Calculated properties

cubic ZrO2 was studied in DFT-r2SCAN, where its hole mass (harmonic mean over directions) equals 0.720 m_e.
thortveitite-type In2Ge2O7 (space group C2/m) was studied in revPBE+D3(BJ), where its volume equals 13.3 Å³/atom. Experiment gives it a volume of 12.73 Å³/atom (300 K, diffraction).
Within PBE+D3(BJ), Ga4TeSe2S (space group P3m1) (remark: doubtful) is found to have a density of 4.908 g/cm³ and a lattice constant c of 15.99 Å.
Cu (space group Fm-3m) was studied in DFT-PBE, where its density of states within about 0.2 eV of the Fermi level equals 0.304 states/eV per atom, its mean Fermi velocity equals 10.91 10⁵ m/s, its Drude plasma energy (mean over directions) equals 8.929 eV and its resistivity times mean free path, ρλ (mean over directions) equals 6.769 10⁻¹⁶ Ω m². In experiments on it, the plasma energy is 9.3 eV (bulk, Drude parameter).
CaNi2Si2 (space group I4/mmm) (at p = 6 GPa) was studied in DFT-PBEsol, where its density of states within about 0.2 eV of the Fermi level equals 0.559 states/eV per atom.
Within DFT-PBE, HfZr3S8 (space group Pmm2) is found to have a mean electron effective mass of 0.17 m_e.
NbSbBr (space group P3m1) was studied in DFT (LDA) (remark: doubtful: it includes the strain energy of another functional's geometry), where its formation energy equals -0.48 eV/atom.
Within DFT-PBE, Ta3W2Al5 (space group P4/mmm) is found to have a calculated band gap of 0.00 eV.
Within PET-MAD-S 1.6+D3(BJ) (machine-learned potential), stannite CuZn2GaS4 (-1% [001] uniaxial strain) is found to have an energy relative to the unstrained cell of 0.293 meV/atom and a uniaxial stress, positive in tension of -0.505 GPa.
Within PBE+D3(BJ), Sb4Se3Te3 (space group Pmn21) ((010) biaxial strain, ε∥ = +1%, ε⊥ = 0) (remark: doubtful) is found to have a mean electron effective mass of 0.18 m_e.
RuNbO4 (space group Cmmm) (at p = 5 GPa) was studied in DFT-PBE, where its net magnetic moment equals 0.10 μB/atom.
Within PET-MAD-S 1.6 (machine-learned potential), CdZn4Se5 (space group I-4m2) (+2.25% shear strain between [110] and [001]) is found to have an energy relative to the unstrained cell of 1.288 meV/atom and a shear stress of 0.765 GPa.